DFT results

Ru₃PbO₈ in Cmmm (-1% biaxial strain parallel to (001)) was studied in PBEsol, where its density of electronic states g(E) within roughly 0.4 eV on either side of the Fermi level equals 0.568 states/eV per atom.
Within PBE, HgY in Pm-3m is found to have a C44 of 35.96 GPa, a ν_H of 0.315, a longitudinal sound speed in the polycrystalline material of 3.307 km s⁻¹, a S-wave velocity of the polycrystalline material of 1.719 km s⁻¹ and a θ_D from the mean sound velocity of 193.3 K.
MnP-type FeP ((010) plane strained biaxially by +3%, remaining dimensions unchanged) was studied in PBEsol, where its mean nearest-neighbour distance equals 2.248 Å, its minimum distance from P to its nearest neighbors equals 2.248 Å and its maximum distance from P to its first-shell neighbors equals 2.654 Å.
Co₆MoW in P-6m2 was studied in PET-OMat-S (machine-learned potential) (remark: without LO-TO splitting), where its highest-frequency Γ mode without LO–TO splitting equals 292 cm-1.
Within HSE06@PBE, cubic perovskite MgKF₃ (-0.5% biaxial strain parallel to (110)) is found to have a theoretical E_g of 9.2 eV.
CuZr in R-3m was studied in SevenNet-l3i5 (machine-learned potential) (remark: doubtful: it relaxed to a cell whose proportions differ from the given one's by over 8%), where its atomic volume equals 19 Å³ per atom.
Within r2SCAN, Pd in Fm-3m is found to have a density of electronic states g(E) within roughly 0.2 eV on either side of the Fermi level of 2.077 states/eV per atom, an average band velocity magnitude at E_F of 2.878 10⁵ m/s and a m.p. of 1534 K. Experiment gives it a melting point of 1828 K (99.5% commercial purity).
Within r2SCAN, Cr3Si-type PtNb₃ (+3% biaxial strain parallel to (111)) is found to have an atomic volume of 18 Å³ per atom. In experiments on unstrained PtNb3 (Pm-3n), the volume is 17.13 Å³/atom (diffraction).
Within LDA, ZrHfSi₂O₈ in Amm2 is found to have a theoretical E_g of 2.7 eV.
Ti₃ZrO₈ in P2/m (+3% biaxial strain parallel to (100)) was studied in GFN1-xTB (tight binding), where its conduction-band effective mass equals 1.70 m0.
K3LiO2 in Pn-3m (at 8 GPa) was studied in PBEsol, where its atomic volume equals 16 Å³ per atom.
TeMoO₆ in P4mm was studied in PW91, where its ΔH_f equals -1.4 eV per atom.